Simulation summary

compound	symmetry	system	method	volume per atom [Å³/atom]	experiment
NaAsSe2	R-3m	-	SevenNet-l3i5+D3(BJ) (machine-learned potential)	22.7	NaAsSe2 (Pc): volume = 25.47 Å³/atom (100 K, diffraction)
TaVN2	Pmm2	[100] axis strained uniaxially by -1%	revPBE	9.9	-
In2GaAs3	P3m1	-	PET-OMat-S (machine-learned potential)	27.7	-
Ga3AlN4	Amm2	-	PBEsol	11.1	-
InGa3Te4	P3m1	-	PET-OMat-S+D3(BJ) (machine-learned potential)	31.0	-
FeCoB2	Pmn2_1	+0.75% equibiaxial strain in (001)	PET-OMat-S (machine-learned potential)	7.9	-
Ga4PAs3	P3m1	at 6 GPa	PBE	21.3	-
tantala (Ta2O5)	Cmmm	-	r2SCAN	13.8	Ta2O5 (Pmmm): volume = 12.73 Å³/atom (diffraction)
Ta2MoCN2	Amm2	-	PET-OMat-S (machine-learned potential)	11.4	-
Ba2ZrTiO6	P4/mmm	external pressure of 4 GPa	rigid-ion Morse (force field)	13.5	-
Pb2ZrTiO6	P4/mmm	-	PBE	13.6	-
rhombohedral LaFeO3	R-3c	-	MACE-MPA-0 (machine-learned potential)	12.5	LaFeO3 (Pnma): volume = 12.11 Å³/atom (diffraction)